DFT results

Calculations on PtFe3 [R-3m] with GGA-PBE yield a net magnetic moment of 2.11 μB/atom. Experimentally, PtFe3 (Cu3Au type, Pm-3m) has a saturation moment per atom of 2.24 μB (0 K, ordered state).
Calculations on KNa2SbBr6 [P4/m] with PBE+D3(BJ) yield a theoretical smallest direct gap of 0.753 eV.
Calculations on chalcopyrite CuGaSe2 ((001)-plane biaxial strain: -1.6%) with GGA-PBEsol yield an energy relative to the unstrained cell of 3.093 meV/atom and a mean in-plane stress, positive in tension of -1.422 GPa.
With GGA-PBE, we obtain for NaBiO2 [C2/m] a volume of 18.1 Å³/atom. When NaBiO2 (C2/c) is measured, the volume is 15.60 Å³/atom (diffraction).
Calculations on WReS2Se2 [P-6m2] (at 6 GPa) with r2SCAN+rVV10 (remark: doubtful) yield a density of states at the Fermi level of 0.306 states/eV per atom.
Calculations on Au8In3Bi [P-6m2] with MACE-MPA-0 (machine-learned potential) yield a formation energy of -0.06 eV/atom.
Calculations on corundum-type In2O3 [R-3c] (-2.4% biaxial strain in the (0001) plane) with PBE+D3 (remark: doubtful) yield a hole mass (harmonic mean over directions) of 1.320 m_e.
Calculations on WMoSe2S2 [P3m1] with r2SCAN+rVV10 yield a theoretical band gap of 0.82 eV. Experiment gives WMoSe2S2 (alloy, P63/mmc) an optical gap of 1.74 eV (nanostructure, UV-Vis absorbance).
With GGA-PBE, we obtain for BaSrMg4Sb4 [P-3m1] a volume of 31.9 Å³/atom.
Calculations on zincblende InP [F-43m] (+2% [111] uniaxial strain, lateral dimensions fixed) with GFN1-xTB (tight binding) (remark: without LO-TO splitting) yield a highest zone-center phonon frequency of 323 cm-1. As measured, unstrained InP (zinc blende, F-43m) has a highest zone-centre phonon of 305 cm⁻¹ (single crystal, 300 K, Raman scattering).
With PBE+rVV10L, we obtain for LaFe3Sn2 [P6/mmm] (at the lattice parameters of LaRu3Sn2) a density of states within about 0.2 eV of the Fermi level of 1.018 states/eV per atom, a spin polarisation near the Fermi level of -19.12 % and a largest spin moment on one atom of 2.433 μB.
With GGA-PBEsol, we obtain for RbLaS2 [R-3m] (+0.8% uniaxial strain along [0001]) a volume of 29.9 Å³/atom. In the lab, unstrained RbLaS2 (R-3m) shows a volume of 30.54 Å³/atom (293 K, diffraction).
Calculations on MgCdAl4O8 [F-43m] with GGA-PBEsol yield a density of 4.390 g/cm³, a mean distance to the nearest neighbour of 1.944 Å, a lattice constant a of 8.261 Å and a mean distance from the Cd site to its 4 nearest neighbours of 2.074 Å.
Calculations on NbGa3 [I4/mmm] with r2SCAN meta-GGA yield a volume of 15.7 Å³/atom. In experiments on it, the volume is 15.69 Å³/atom (diffraction).
Calculations on ZnSnO2 [P4mm] with PBE+D3(BJ) (remark: without LO-TO splitting) yield a highest zone-center phonon frequency of 518 cm-1.
With rev-vdW-DF2, we obtain for brucite-type H2NiO2 (external pressure of 0.5 GPa) a lowest optical phonon at the zone centre (negative if imaginary) of 317.2 cm⁻¹.